crystal & space group & case & experiment & method & remark & result \\
\hline
CsBiTe2 & R-3m & - & - & DFT (r2SCAN) & - & CBM effective mass 0.17 m0 \\
barium calcium beryllium antimonide (BaCaBeSb₂) & Cmc2₁ & +0.8% biaxial strain in the (100) plane & - & DFT (r2SCAN) & without LO-TO splitting & maximum zone-center phonon frequency (no LO-TO splitting) 354 cm-1 \\
sodium titanium fluoride (Na₂TiF₆) & P6̄2m & on the lattice of Na2ZrF6 & - & DFT (r2SCAN) & doubtful: two programs disagree under PBEsol & lowest optical phonon frequency at Γ (imaginary shown as negative) -157.2 cm-1 \\
TlCdSbCl₆ & P312 & - & - & evGW0@PBEsol & - & theoretical E_gap 4.70 eV \\
intermetallic Ta₄CuNiAl₄ & Amm2 & - & - & DFT (r2SCAN) & without LO-TO splitting & maximum zone-center phonon frequency (no LO-TO splitting) 356 cm-1 \\
indium aluminum nitride (InAl₃N₄) & P3m1 & - & - & DFT (r2SCAN) & - & cell volume per atom 11.6 A^3/atom \\
intermetallic V₂AgCu & P4mm & - & - & DFT (r2SCAN) & - & E_form 0.22 eV/atom \\
strontium nitride (Sr₃N₂) & P3̄m1 & - & - & optB88-vdW & - & DOS within ~0.2 eV of EF 0.618 states/eV per atom \\
cesium sodium zinc phosphide (CsNaZn₂P₂) & P4mm & - & - & DFT (PBEsol) & - & C13 10.88 GPa; C33 26.83 GPa; C44 4.70 GPa; Poisson's ratio (Voigt–Reuss–Hill average) 0.287 \\
magnesium zirconium carbide (MgZr₃C) & Pm3̄m & - & - & DFT (PBEsol) & - & DOS within ~0.2 eV of EF 0.551 states/eV per atom; GH 85.48 GPa; E_VRH 209.3 GPa; C11 269.7 GPa; C12 55.12 GPa; C44 73.39 GPa \\
CoNi3 & R-3m & - & - & PBEsol+SOC & - & theoretical E_gap 0.00 eV \\
gallium oxide (Ga₂O₃) & P6₃/mmc & - & Ga2O3 (β, C2/m): smallest direct gap = 4.9 eV (ARPES) & HSEsol & - & theoretical Eg (direct) 3.849 eV \\
Pd₂AsTe & P6̄m2 & - & - & DFT (PBEsol) & - & ab-plane electron-phonon resistivity at 300 K 36.55 micro-ohm cm; ρc (phonon-limited, 300 K) 31.86 micro-ohm cm; electron-phonon interaction constant lambda 1.000; electronic MFP λe (T = 300 K) 3.518 nm \\
intermetallic Y₂LuRu₂In & I4/mmm & - & - & DFT (PBEsol) & - & K0 96 GPa \\
MgPb₃Se₃Te & R3m & on the lattice of CdPb3Se3Te & - & hybrid DFT (HSE06) & without LO-TO splitting & maximum zone-center phonon frequency (no LO-TO splitting) 266 cm-1 \\
PtNO₂F₆ & Cmmm & - & - & r2SCAN+D3(BJ) & - & cell volume per atom 12.7 A^3/atom \\
magnesium cadmium mercury telluride (MgCd₂HgTe₄) & I4̄2m & - & - & PET-OMAD-S (machine-learned potential) & without LO-TO splitting & maximum zone-center phonon frequency (no LO-TO splitting) 243 cm-1 \\
Ti2MoC2Si & P-6m2 & - & - & PET-MAD-S 1.6 (machine-learned potential) & - & cell volume per atom 11.9 A^3/atom \\
chalcopyrite AgInSe₂ & I4̄2d & +1.5% biaxial strain in the (110) plane & unstrained AgInSe2 (I-42d): volume = 27.27 Å³/atom (diffraction) & DFT (r2SCAN) & - & cell volume per atom 28.5 A^3/atom \\
calcium mercury oxide (CaHgO₂) & R3̄m & +3% uniaxial strain along [11-20] & - & DFT (r2SCAN) & - & cell volume per atom 17.7 A^3/atom \\
GeSi₃ & R3m & -1.6% biaxial strain in the (0001) plane & - & GFN1-xTB (tight binding) & - & energy relative to the unstrained structure 6.469 meV/atom; mean biaxial stress (tension positive) -2.935 GPa \\
Ti₄CN₃ & I4/mmm & - & - & PET-OMat-S (machine-learned potential) & - & C44 165.8 GPa; Poisson's ratio (Voigt–Reuss–Hill average) 0.225; speed of sound (longitudinal, polycrystalline) 9.760 km s⁻¹; polycrystalline transverse sound velocity 5.813 km s⁻¹; θD from elastic constants 896.4 K \\
titanium indium oxide (Ti₆In₂O) & P3̄m1 & - & - & HISS & without LO-TO splitting & maximum zone-center phonon frequency (no LO-TO splitting) 446 cm-1 \\
Na3In3SeS5 & P31m & - & - & hybrid DFT (HSE06) & - & theoretical Eg (direct) 2.831 eV \\